| Compound | Space group | Case | Functional | Remark | Result | measured |
|---|---|---|---|---|---|---|
| anatase (TiO2) | - | at 3 GPa | GGA-PBEsol | without LO-TO splitting | top optical phonon 632 cm⁻¹ | TiO2 (anatase, I41/amd) at ambient pressure: highest zone-centre phonon = 639 cm⁻¹ (powder, Raman) |
| Ir2Ni2SiGe3 | Pm | +3% biaxial strain in the (001) plane | GGA-PBEsol | - | longest distance from Ge to its first shell of neighbours 2.931 Å; strain normal to the (001) plane -3.139 % | - |
| hexagonal HgO | - | - | MACE-MPA-0+D3(BJ) (machine-learned potential) | without LO-TO splitting | top optical phonon 553 cm⁻¹ | - |
| LuAl2N3 | Immm, no. 71 | - | MACE-MPA-0 (machine-learned potential) | - | shear modulus (Hill average) 128.2 GPa; Young's modulus (Hill average) 323.9 GPa; Poisson's ratio (Hill average) 0.264; longitudinal speed of sound in a polycrystal 7.365 km/s; transverse speed of sound in a polycrystal 4.172 km/s; elastic Debye temperature 637.2 K | - |
| Pb2Si4CGe5 | P3m1, no. 156 | at 3 GPa | r2SCAN+rVV10 | - | volume 20 Å³ per atom | - |
| InAlGa3Sb5 | Pm | +3% uniaxial strain along [001], other dimensions held | GGA-PBEsol | - | energy relative to the unstrained cell 7.602 meV/atom; uniaxial stress, positive in tension 2.726 GPa | - |
| Ta3VO10 | Pm, no. 6 | - | PET-MAD-S 1.6 (machine-learned potential) | - | lowest optical phonon at the zone centre (negative if imaginary) -156.2 cm⁻¹ | - |
| Th2N2Se | I4/mmm, no. 139 | - | r²SCAN | - | density 9.206 g/cm³; mean distance to the nearest neighbour 2.558 Å; lattice constant a 4.020 Å; lattice constant c 12.75 Å; mean distance from the Se site to its 22 nearest neighbours 3.764 Å | Th2N2Se (Ce2O2S type, P-3m1): density = 9.43 g/cm³ (X-ray density, X-ray diffraction) |
| Mo3ReS4Te4 | Pm, no. 6 | - | optB86b-vdW | - | calculated band gap 0.0 eV | - |
| L10 NiFe | P4/mmm, no. 123 | - | GGA-PBE | - | density of states within about 0.2 eV of the Fermi level 0.632 states/eV per atom; mean Fermi velocity 4.527 10⁵ m/s; spin polarisation near the Fermi level -46.93 %; shear modulus (Hill average) 88.42 GPa; Young's modulus (Hill average) 228.9 GPa; elastic constant C11 349.2 GPa | - |
| Cs2RbBiF6 | Fm-3m, no. 225 | +0.8% biaxial strain in the (001) plane | optB88-vdW | - | calculated band gap 4.8 eV | - |
| In2AlN3 | Cmc21 | - | GGA-PBEsol | - | lattice constant a 10.18 Å; lattice constant b 5.861 Å; lattice constant c 5.447 Å; density 6.103 g/cm³; mean distance to the nearest neighbour 1.983 Å; shortest distance from In to its first shell of neighbours 2.151 Å | - |